Task: estimate the PET-OMAD-S (machine-learned potential) result for Ca4GeTe2S3 [C2].
Answer: cell volume per atom 25.6 Å³ per atom

Task: estimate the DFT-r2SCAN result for Zr4Pd2Bi5Sb [Fmm2, No. 42].
Answer: cell volume per atom 24.0 Å³ per atom

Task: estimate the DFT-PBEsol result for VMn2Co [Fm-3m, No. 225] (remark: doubtful).
Answer: cell volume per atom 11.3 Å³ per atom

When Sc2Te3 (Fddd) is measured, the volume is 29.41 Å³/atom (298 K, diffraction).
Q: What does DFT-HSE06 give for Sc2Te3 (scandium(III) telluride) [Immm, No. 71]?
A: The cell volume per atom is 30.6 Å³ per atom.

Q: What does DFT-PBEsol give for Pt4SeS3O16 [Imm2, No. 44] (remark: doubtful: the cell isn't fully relaxed)?
A: The cell volume per atom is 11.6 Å³ per atom.

Q: What does DFT-PBEsol give for TiNbMo5 [Fmm2, No. 42]?
A: The cell volume per atom is 15.7 Å³ per atom.

Task: estimate the PET-OMat-S (machine-learned potential) result for TiRu6Si5 [Cmmm, No. 65].
Answer: cell volume per atom 12.9 Å³ per atom

Task: estimate the DFT-PBEsol result for ordered Mg0.2Cd0.4Hg0.4Se [I-4m2, No. 119].
Answer: cell volume per atom 28.1 Å³ per atom

Task: estimate the DFT-PBEsol result for LaNiGe [P6_3/mmc, No. 194].
Answer: cell volume per atom 20.5 Å³ per atom

Task: estimate the PET-MAD-S 1.6 (machine-learned potential) result for PtPd2Ge4 [R-3m, No. 166].
Answer: cell volume per atom 17.5 Å³ per atom

Task: estimate the DFT-PBEsol result for ScUCu4Si4 [Imma, No. 74].
Answer: cell volume per atom 14.8 Å³ per atom

Q: What does Stillinger-Weber (force field) give for Cd3Hg2SeTe4 [Imm2]?
A: The cell volume per atom is 32.6 Å³ per atom.

Q: What does DFT-PBEsol give for Rb2VF5 [Immm]?
A: The cell volume per atom is 18.0 Å³ per atom.

Q: What does r2SCAN+rVV10 give for NbNi4Al [F-43m, No. 216]?
A: The cell volume per atom is 12.1 Å³ per atom.

Q: What does MACE-MPA-0+D3(BJ) (machine-learned potential) give for half-Heusler VRuSb?
A: The cell volume per atom is 17.8 Å³ per atom.

Q: What does PET-MAD-S 1.6 (machine-learned potential) give for LaAu4 [I4/mmm, No. 139]?
A: The cell volume per atom is 21.6 Å³ per atom.